Calculated properties

Na2TiF6 (space group P321, #150); r2SCAN meta-GGA; cell volume per atom: 14 Å^3/atom [experimental value: Na2TiF6 (P-3m1): volume 13.93 Å³/atom (diffraction)]
Ca2Ir2Ge (space group C2/c, #15), non-spin-polarized; r2SCAN meta-GGA; G: 42 GPa; Young modulus: 110 GPa
Na2AgP (space group Cmcm, #63); r2SCAN meta-GGA; total magnetic moment per atom: 0.0 Bohr magnetons per atom
tetragonal TlInSe2 (space group I4/mcm); HSE06 hybrid DFT; theoretical minimum direct energy gap: 1.10 eV [experimental value: smallest direct gap 1.36 eV (TlSe type, single crystal, forbidden direct transition, extrapolated to zero pressure, optical absorption)]
KReCl6 (space group C2/c, #15); r2SCAN meta-GGA; total magnetic moment per atom: 0.2 Bohr magnetons per atom
KCrCl3 (space group Pbam, #55); r2SCAN+U; total magnetic moment per atom: 0.8 Bohr magnetons per atom
Th2ReC3 (space group Immm); r2SCAN meta-GGA; E_form: -0.3 eV/atom
Li4Cu2Te3 (space group I4/mmm, #139); DFT (PBE); total magnetic moment per atom: 0.0 Bohr magnetons per atom
AgAu3O4 (space group C2/m); vdW-DF3-opt2; cell volume per atom: 15 Å^3/atom
Ga(IO3)3 (space group P63, #173); r2SCAN meta-GGA; r2SCAN-calculated ε_inf: 3.84
VPS3 (space group C2/m); HSE06 hybrid DFT; theoretical minimum direct energy gap: 3.17 eV
KSc2InTe4 (space group P2/m, #10); r2SCAN+rVV10; E_form: -1.2 eV/atom
CaCuScTe3 (space group Cmcm, #63); r2SCAN+rVV10; theoretical band-gap energy: 0.5 eV
LuTi4C5 (space group R-3m, #166); r2SCAN meta-GGA; total magnetic moment per atom: 0.0 Bohr magnetons per atom
HgTe (space group R-3m); r2SCAN+D4; E_form: 0.0 eV/atom [experimental value: HgTe (F-43m): formation enthalpy -7.6 kcal/mol (298 K)]
TaWB4 (space group P-6m2, #187); r2SCAN meta-GGA; total magnetic moment per atom: 0.0 Bohr magnetons per atom
CaCoSi2O6 (space group C2/c, #15); PBE+U; E_form: -2.8 eV/atom
PaRh6As4 (space group P-6m2, #187); linear response in PBEsol; electron-phonon interaction constant λ: 0.61
rocksalt NiO; HSE06 hybrid DFT; electronic band gap at the HSE06 level: 4.54 eV [experimental value: band gap 4.0 eV (NaCl type)]
GdCrS3 (space group Pnma, #62); DFT (PBE); crystallographic density D_x: 5.54 g/cm^3; E_hull (compound itself excluded from the hull): 11 meV per atom; cohesive energy per atom: 4.80 eV/atom [experimental value: GdCrS3 (monoclinic, P21/c): density 5.29 g/cm³ (X-ray density)]
ZnCoGeS4 (space group I-42m, #121); a study of an altermagnet's splitting in HSE06 (with r2SCAN's k-mesh correction); HSE06 mean altermagnetic band splitting: 0.103 eV
LiYTe2 (space group I41/amd, #141); r2SCAN meta-GGA; total magnetic moment per atom: 0.0 Bohr magnetons per atom
UTa2Nb2 (space group R-3m, #166); r2SCAN meta-GGA; E_form: 0.1 eV/atom
SrMnTc2O6 (space group Pmc21, #26); r2SCAN+U; crystallographic density D_x: 6.21 g/cm^3; E_hull (compound itself excluded from the hull): 48 meV per atom